Ag₇V₁₆O₄₀ (space group Cm, no. 8) / r2SCAN+U / volume: 12.2 Å^3/atom
Rb₂CrTiS₄ (space group Fddd, no. 70) / r2SCAN+rVV10 / volume: 28.1 Å^3/atom
Li₃YPu₂Te₆ (space group C2/m, no. 12) / r2SCAN+rVV10 / volume: 29.3 Å^3/atom
ScBeB₄ (space group Pbam, no. 55) / r²SCAN / volume: 8.5 Å^3/atom
K₃Tl₃MgBr₈ (space group R3̄m, no. 166) / r2SCAN+rVV10 / volume: 36.5 Å^3/atom
Eu₃Re₂O₁₀ (space group C2/m, no. 12) / r²SCAN / volume: 12.8 Å^3/atom
KLaP2Se6 (space group P21/c) / r2SCAN+rVV10 / volume: 27.0 Å^3/atom
Y2MgAu4Si3 (space group P-4m2) / r²SCAN / volume: 19.0 Å^3/atom
Ti3Ir2Zn (space group P4/mmm) / r²SCAN / volume: 15.0 Å^3/atom
LiFe2F6 (space group P42/mnm) / r2SCAN+U / volume: 11.0 Å^3/atom; vs expt.: LiFe2F6 (P42nm): volume = 11.34 Å³/atom (diffraction)
Ba₂SrGaO (space group P4/mmm, no. 123) / r2SCAN+rVV10 / volume: 29.9 Å^3/atom
MgZnGeO₄ (space group P4₁22, no. 91) / r²SCAN / volume: 10.2 Å^3/atom